Simulation summary

compound; symmetry; case; theory; remark; result; measured
GaAlTe3; Cc; -; r2SCAN; -; average volume per atom 32.4 Å3/atom; -
rhombohedral Sc2BiTe; R-3m; -; the Boltzmann equation for a metal (on r2SCAN's electron-phonon coupling, with PBEsol's spin-orbit correction); -; "electron mean free path λ (300 K) 5.4 nm; resistivity due to electron-phonon scattering at 300 K 32.32 μΩ-cm; 300 K resistivity of 8-nm-wide square nanowires from r2SCAN, corrected for spin-orbit interaction where applicable 56.1 μΩ-cm; r2SCAN Drude scattering time τ of electrons at 300 K, including any SOC correction 9.6 fs; resistivity anisotropy ρ_max/ρ_min (r2SCAN, with any spin-orbit correction) 1.05; ρ_ph(300 K) along the best-conducting direction (r2SCAN, SOC-corrected where applicable) 31.35 μΩ-cm"; -
tetragonal MgNi2O4; I4_1/amd; -; r2SCAN+U; -; magnetization M 0.29 μB/atom; -
triclinic Na3Si3N5; P-1; -; r2SCAN; -; magnetization M 0.00 μB/atom; -
tetragonal NbAu; P4/nmm; -; r2SCAN; -; average volume per atom 17.8 Å3/atom; -
orthorhombic TlHClF (110); Ima2; -; r2SCAN+rVV10; perhaps lowered by a distortion; surface energy 0.49 J m⁻²; -
EuF2; Fm-3m; -; Boltzmann equation in r2SCAN; -; "wave-like tunneling fraction of the lattice thermal conductivity at 300 K from the Boltzmann transport equation with r2SCAN 2.60 %; ⟨Γ/ω⟩ (phonon BTE, r2SCAN, 300 K) 3.37 %"; -
CaTaN2; R-3m; -; PBEsol; -; "G-modulus 157 GPa; Young's modulus E 379 GPa"; -
pyrite-type RhO2; -; -; r2SCAN; -; ΔH_f -0.91 eV per atom; RhO2 (P42/mnm): formation enthalpy = -244.9 kJ/mol (powder, 298.15 K, solid-state EMF cell)
monoclinic K2ZrTe3; P2_1/c; -; perturbation theory (r2SCAN); -; electronic contribution to the dielectric constant as entered in AMSET 10.3; -
schafarzikite-type MgSb2O4; -; -; HSE06; -; calculated VBM–CBM gap 3.42 eV; -
chalcopyrite CuGaTe2; I-42d; -; r2SCAN+rVV10, from the elastic constants; -; "compressional wave speed in the polycrystal 3.99 km s⁻¹; polycrystalline shear wave velocity v_s 2.17 km s⁻¹; elastic Debye temperature 238 K"; longitudinal speed of sound = 3.817 km/s, transverse speed of sound = 2.072 km/s, Debye temperature = 182 K (chalcopyrite)
BIBO (BiB3O6); -; -; HSE06; -; "calculated direct gap E_g^dir 5.80 eV; calculated E_g^SOC 4.93 eV; crystallographic density D_x 4.72 g/cm3; ΔE vs. competing phases -3 meV atom⁻¹"; band gap = 4.55 eV (single crystal), density = 4.8969 g/cm³ (single crystal)
monoclinic FeV2O6; C2/c; -; r2SCAN+U; -; "site magnetic moment (max.) 3.44 Bohr magnetons; magnetic polarization J 0.00 T; min(E_non-FM) − E_FM -1 meV per magnetic atom"; -
triclinic AgNiF6; P-1; -; HSE06; -; calculated VBM–CBM gap 2.15 eV; -
Y2Ir2Sn; Immm; -; r2SCAN+rVV10; -; "G-modulus 46 GPa; Young's modulus E 125 GPa"; -
orthorhombic Sc2Ni2Tl; Cmmm; -; r2SCAN; -; ΔH_f -0.45 eV per atom; -
tetragonal MgBe2N2 (001); I4/mcm; -; r2SCAN+rVV10; -; valence band maximum below the vacuum level 3.85 eV; -
LaAg2Zn3; P6/mmm; -; r2SCAN; -; "r2SCAN pairing gap variation over the Fermi surface, with spin-orbit correction if any 74 %; defect-free London length λ_L calculated with r2SCAN, including the spin-orbit correction if any 49 nm; ξ_clean (r²SCAN, incl. spin-orbit coupling correction, if any) 358 nm; product λ⟨ω²⟩ of EPC constant and mean square phonon frequency in r2SCAN, with any SOC correction 73 meV²; logarithmic moment ω_log of the Eliashberg spectral function at the r2SCAN level, after any spin-orbit correction 9.8 meV"; -
Ir2InB2; Cmmm; -; r2SCAN; -; magnetization M 0.00 μB/atom; -
Ca5Al2Bi6; Pbam; (130) surface; r2SCAN+rVV10; -; surface energy 0.64 J m⁻²; -
monoclinic ZrNbC2; C2/m; -; r2SCAN; -; "crystallographic density D_x 7.15 g/cm3; ΔE vs. competing phases 13 meV atom⁻¹; cohesive energy per atom 7.66 eV per atom; Fermi-level density of states 0.28 per eV per atom"; -
cubic Nb13In3; Fm-3; -; r2SCAN; -; magnetization M 0.00 μB/atom; -
tetragonal ThOTe (001); P4/nmm; -; r2SCAN+rVV10; -; valence band maximum below the vacuum level 5.71 eV; -